Calculated properties

[PET-OMAD-S+D3(BJ) (machine-learned potential)] GeS₂ (Ibam, orthorhombic) (remark: doubtful: it relaxed to a cell whose proportions differ from the given one's by over 8%; without LO-TO splitting): highest zone-center phonon frequency = 447 cm-1
[SevenNet-0 (machine-learned potential)] Ta₂Co₁₂P₇ (P-6, hexagonal) (remark: without LO-TO splitting): highest zone-center phonon frequency = 409 cm-1
[PET-OMat-S (machine-learned potential)] MnNi₃Al₂ (P4/mmm, tetragonal) (remark: without LO-TO splitting): highest zone-center phonon frequency = 341 cm-1
[LDA] ZrGeO₄ (Cmmm, orthorhombic) (remark: without LO-TO splitting): highest zone-center phonon frequency = 801 cm-1; vs expt.: ZrGeO4 (I41/a): highest zone-centre phonon 802 cm⁻¹ (powder, Raman spectroscopy)
[r2SCAN] CSi7 (Amm2) (remark: without LO-TO splitting): highest zone-center phonon frequency = 630 cm-1
[WC] MgZnO2 (Pmn21) (remark: without LO-TO splitting): highest zone-center phonon frequency = 561 cm-1
[PBE] HfZr₂TiO₈ (Cmmm, orthorhombic), -3% biaxial strain parallel to (001) (remark: without LO-TO splitting): highest zone-center phonon frequency = 820 cm-1
[PBEsol+D4] trigonal Te (P3₁21, trigonal), ε_[1-100] = -1.5%, uniaxial (remark: without LO-TO splitting): highest zone-center phonon frequency = 126 cm-1; vs expt.: unstrained Te (hexagonal (trigonal) tellurium, P3121): highest zone-centre phonon 141.1 cm⁻¹ (Raman)
[LDA] PbSnSeTe (R3m) (remark: without LO-TO splitting): highest zone-center phonon frequency = 128 cm-1
[PBEsol] Mg3CdS4 (P-43m), -4.5% biaxial strain in the (111) plane, other dimensions held (remark: without LO-TO splitting): highest zone-center phonon frequency = 405 cm-1
[SevenNet-0 (machine-learned potential)] RuV₂NbO₈ (Cmmm, orthorhombic) (remark: without LO-TO splitting): highest zone-center phonon frequency = 652 cm-1
[PBEsol] tetragonal PbTiO3 (P4mm) (remark: doubtful; without LO-TO splitting): highest zone-center phonon frequency = 653 cm-1; vs expt.: highest zone-centre phonon 626.8 cm⁻¹ (tetragonal perovskite, ceramic, 300 K, unpolarised Raman)